According to PET-MAD-S 1.6 (machine-learned potential), ordered Si0.5Ge0.125Sn0.375 (space group Cm) has a Debye temperature from elastic constants of 315.7 K. At the DFT-LDA level, ordered TiSi0.5Sn0.5 (space group P-6m2) shows a density of states N(E) averaged over approximately EF ± 0.2 eV of 0.823 states/eV per atom and a mean carrier speed at the Fermi energy of 3.901 10⁵ m/s. According to HSEsol, TaNbP2 (space group Cc) (remark: doubtful: the step to a band edge, which was taken from another method's bands, may not hold here) has a theoretical bandgap of 0.00 eV. At the PBE+D3(BJ) level, rock-salt HgS (space group Fm-3m) shows a density of states N(E) averaged over approximately EF ± 0.2 eV of 0.447 states/eV per atom, a mean carrier speed at the Fermi energy of 5.596 10⁵ m/s and a ΔE (vs. P3221 phase) of 113.1 meV/atom. At the GGA-PBE level, CaCuOS (space group Pmmm) (at 15 GPa) shows a volume per atom of 14.2 Å^3/atom. At the revTPSS level, FeCo2Ni (space group P4/mmm) (+0.5% biaxial strain in the (100) plane) shows a net magnetization of 1.64 Bohr magnetons per atom. At the DFT-LDA level, the Au-Cu-In-Sn compound Au2CuInSn4 (space group Pmn21) (at 1 GPa) shows a theoretical bandgap of 0.00 eV. At the WC level, the Pt-Cu compound PtCu (space group P4/mmm) (at 9 GPa) shows a density of states N(E) averaged over approximately EF ± 0.2 eV of 0.888 states/eV per atom and a mean carrier speed at the Fermi energy of 4.015 10⁵ m/s. According to HSE06@PBE, GeC (space group P3m1) (-4.5% biaxial strain in the (0001) plane) has a theoretical bandgap of 2.40 eV. At the PET-OMat-S (machine-learned potential) level, Fe3GaN (space group Pm-3m) shows a bulk elastic modulus of 142 GPa. According to GGA-PBEsol, tin silicide (SnSi2) (space group I-4m2) has a Debye temperature from elastic constants of 375.9 K. Experiment gives unstrained ZnI2O6 (P21) an optical gap of 3.9 eV (at room temperature, by optical absorption). At the PBE0@PBE level, ZnI2O6 (space group P21) (+0.75% biaxial strain in the (001) plane) shows a theoretical bandgap of 5.51 eV. At the DFT-LDA level, a nanosheet of bismuth chloride (+0.8% uniaxial strain in its plane, at right angles to a shortest lattice vector) shows an ionization energy of 7.83 eV. According to r2SCAN meta-GGA, lead zirconium titanium oxide (Pb3ZrTi2O9) (space group P4mm) (remark: doubtful: it relaxed to a cell whose proportions differ from the given one's by over 8%) has a hole effective mass mh* harmonically averaged over directions of 0.547 m_0. As measured, KFeF3 (Pm-3m) has a volume of 13.98 Å³/atom (diffraction). At the GGA-PBEsol level, KFeF3 (space group P4/mmm) shows a volume per atom of 13.7 Å^3/atom. At the GGA-PBEsol level, magnesium zinc oxide (Mg2ZnO3) (space group P-3m1) (+1.5% biaxial strain in the (0001) plane) shows a static relative permittivity of 15.3. Measurements on AlN (P63mc) find a = 3.11, c = 4.98 Å (wurtzite, 300 K) and a density of 3.255 g/cm³ (hexagonal, 298 K). At the GGA-PBE level, wurtzite aluminum nitride shows an a of 3.132 Å, a unit-cell parameter c of 5.024 Å, a crystal density of 3.190 g/cc and a ⟨dNN⟩ of 1.904 Å. At the PET-OMat-S (machine-learned potential) level, GaInNSb (space group P4/mmm) (remark: without LO-TO splitting) shows an ω_max(Γ) of 267 cm-1. At the GGA-PBEsol level, hcp yttrium (-1.2% biaxial strain in the (0001) plane) (remark: doubtful) shows a mean carrier speed at the Fermi energy of 2.513 10⁵ m/s. At the r2SCAN+SOC level, barium tin zirconium oxide (BaSnZr2O6) (space group Pmm2) shows a theoretical bandgap of 3.14 eV. At the DFT-LDA level, SiSe2 (space group Pa-3) shows a density of states N(E) averaged over approximately EF ± 0.4 eV of 0.400 states/eV per atom and a ΔE (vs. Ibam phase) of 291.4 meV/atom. At the PBEsol+SOC level, Th2AsPTe2 (space group P-4m2) shows a density of states N(E) averaged over approximately EF ± 0.2 eV of 0.281 states/eV per atom. According to MACE-MPA-0+D3(BJ) (machine-learned potential), barium lead tin oxide (BaPbSn2O6) (space group Cm) has a lowest zone-center optical phonon frequency (negative if imaginary) of -39.63 cm-1. According to r2SCAN meta-GGA, lithium palladium selenide (Li2PdSe2) (space group Immm) (remark: doubtful) has a hole effective mass mh* harmonically averaged over directions of 1.146 m_0.